r2SCAN meta-GGA run on Mg3Ni2Si (Fd-3m) finished: formation energy per atom = -0.4 eV/atom
r2SCAN meta-GGA run on TlSr3Fe2O8 (No. 25) finished: theoretical band gap = 0.0 eV
HSE06 hybrid DFT run on Cs2HfF6 (No. 164) finished: theoretical direct band gap = 9.37 eV, crystal density = 5.02 g/cm^3, decomposition energy ΔE_d (compound minus competing phases) = -44 meV/atom
a study of an altermagnet's splitting in HSE06 (with r2SCAN's k-mesh correction) run on CoFeO(PO4) (No. 15) (remark: from a coarse k-mesh) finished: average altermagnetic spin splitting (HSE06) = 0.097 eV
r2SCAN+D4 run on S2O2Cl5 (No. 1) finished: total magnetic moment per atom = 0.0 μB per atom
r2SCAN meta-GGA run on Ba3SrCuO5 (Pmmn) finished: formation energy per atom = -2.4 eV/atom
r2SCAN meta-GGA run on monoclinic Na3ScF6 finished: compression modulus = 49 GPa; vs measured: bulk modulus 46 GPa (single crystal, high-pressure single-crystal X-ray diffraction)
r2SCAN+U+rVV10 run on Tl4VBr6 (No. 229) finished: atomic volume = 36 Å3/atom
r2SCAN meta-GGA run on monazite-type SrSeO4 finished: total magnetic moment per atom = 0.0 μB per atom
r2SCAN meta-GGA run on W2CoNiSi2 (No. 40) finished: formation energy per atom = -0.4 eV/atom
DFT (PBEsol) run on Co3PtH (No. 221) finished: formation energy per atom = -0.1 eV/atom
r2SCAN meta-GGA run on KSeO3 (No. 150) finished: total magnetic moment per atom = 0.0 μB per atom